First-principles data

[BLYP] CdCN2 [R-3m], -1.5% uniaxial strain along [11-20]: volume = 14.2 Å³/atom; vs experiment: unstrained CdCN2 (R-3m): volume = 13.10 Å³/atom (diffraction)